Simulation summary

formula  symmetry  case  theory  result  measured
Sc4Al2N3  P-3m1  (01-12) surface  r²SCAN  surface energy 1.21 J/m2  -
Ca3MoO6  R3  -  r²SCAN  bulk modulus 115 GPa  -
LuFeB₂(101)  Pnma  -  r²SCAN  work function 2.96 eV  -
vanadium dioxide  Imma  -  r²SCAN+U  largest atomic moment 0.86 μB; magnetisation 0.35 T; size of the spin polarisation at Fermi level 100 %; lead of parallel spins over the best other order 21 meV per magnetic atom  -
TiInB  P6̄m2  -  r²SCAN  theoretical band gap 0.00 eV  -
CrVO4-type indium phosphate  Cmcm  -  r²SCAN  volume 12.2 Å³/atom  volume = 11.75 Å³/atom (diffraction)
Li8Sr3Ca3Si4N12  P1  -  r²SCAN+U ΔSCF, scaled to measurement  estimated energy of Ce³⁺'s lowest 4f-5d absorption 1.78 eV  -
YNi₄Zn  F4̄3m  -  r²SCAN  bulk modulus 151 GPa  -
WCo₂Rh  Cmcm  -  r²SCAN  largest atomic moment 1.32 μB; magnetisation 0.00 T; size of the spin polarisation at Fermi level 0.00 %; lead of parallel spins over the best other order -21 meV per magnetic atom  -
SrBe₄SnO₇  F4̄3m  -  r²SCAN+rVV10  volume 9.1 Å³/atom  -
Ta₃NbMn₄Co₈Sb₈  R3m  -  r²SCAN  shear modulus 68 GPa; Young's modulus 176 GPa  -
BeGeAsP  Cc  -  G0W0@r²SCAN (with r²SCAN's spin-orbit coupling added)  theoretical least direct gap by G0W0 with spin-orbit coupling 1.88 eV; theoretical excess of the least direct gap over the band gap by G0W0 with spin-orbit coupling 0.34 eV  -